Computed values

## GaAlN2 [P4/mmm]
PET-OMat-S (machine-learned potential) results
bulk modulus K: 212 GPa

## monoclinic Pt3TiSi3Ge [Pm]
PBE results
mean density of states in a window of roughly ±0.2 eV centred on E_F: 0.555 states/eV per atom

## monoclinic W2GaCuO8 [P2]
PET-MAD-S 1.6 (machine-learned potential) results
min. optical phonon freq. at Γ (imag. as negative): 90.18 cm-1

## monoclinic CoMn2Sb2O8 [P21/c]
PBE+U results
total magnetic moment per atom: 0.00 μB per atom

## spinel MgV2O4 [Fd-3m]
PBEsol results
remark: not the ground state
mean density of states in a window of roughly ±0.4 eV centred on E_F: 0.620 states/eV per atom
DOS spin polarization near E_F: 77.64 %
Voigt–Reuss–Hill shear modulus: 49.86 GPa
E_VRH: 136.5 GPa
single-crystal elastic constant C11: 213.2 GPa
single-crystal elastic constant C12: 154.2 GPa

## rhombohedral V3CoSrO8 [R-3m]
r2SCAN results
total magnetic moment per atom: 0.00 μB per atom

## trigonal MoNbN2 [P3m1], strained +2.25% in shear between [1-100] and [0001]
r2SCAN results
mean density of states in a window of roughly ±0.2 eV centred on E_F: 0.311 states/eV per atom
strain energy per atom: 3.893 meV atom⁻¹
τ: 5.309 GPa

## monoclinic Ag3TlSe2 [C2/m], (001)-plane biaxial strain: -1.6%
r2SCAN results
cell volume per atom: 23.8 Å3/atom

## orthorhombic Co3Mg2O5 [Imm2]
rigid-ion Morse (force field) results
Voigt–Reuss–Hill shear modulus: 31.69 GPa
E_VRH: 87.36 GPa
isotropic Poisson ratio (VRH): 0.378
longitudinal sound velocity v_l (polycrystalline): 6.204 km s⁻¹
polycrystalline shear wave velocity: 2.745 km s⁻¹
Debye temperature Θ_D from the average sound velocity: 402.2 K

## cubic LaS (lanthanum monosulphide) [Fm-3m], at the lattice parameters of LaSe
r2SCAN results
bulk modulus K: 48 GPa
measured: unstrained LaS (fcc, Fm-3m): bulk modulus = 83 GPa

## tetragonal MnCuSb [I-4m2], under uniaxial strain of -1% in the [110] direction
PBE results
mean density of states in a window of roughly ±0.4 eV centred on E_F: 0.377 states/eV per atom
largest atomic spin magnetic moment: 3.940 μB
strain energy per atom: 0.274 meV atom⁻¹
axial stress under uniaxial loading (tensile positive): -0.503 GPa
measured: unstrained MnCuSb (F-43m): ordered moment = 3.4 μB (for Mn, 10 K, time-of-flight neutron powder diffraction refinement)

## tetragonal SnCdCu2O4 [P4mm]
optB88-vdW results
remark: doubtful
largest atomic spin magnetic moment: 0.001 μB

## hexagonal CoSe (cobalt monoselenide) [P63/mmc], at p = 2 GPa
PBEsol results
min. optical phonon freq. at Γ (imag. as negative): 104.8 cm-1

## trigonal AlSc2N3 [P-3m1]
SevenNet-0 (machine-learned potential) results
cell volume per atom: 10.5 Å3/atom

## cubic Ti2BaSrO6 [Fm-3m]
HSE06 results
calculated lowest direct bandgap: 3.215 eV
measured: Ti2BaSrO6 (alloy, Pm-3m): smallest direct gap = 3.96 eV (film, optical transmittance)

## Ti3CoSi8 [Pm-3m]
PBE results
density: 3.562 g/cc
average nearest-neighbor distance ⟨d_NN⟩: 2.340 Å
cell parameter a: 5.840 Å
mean bond length between the Ti site and its 8 nearest neighbours: 2.639 Å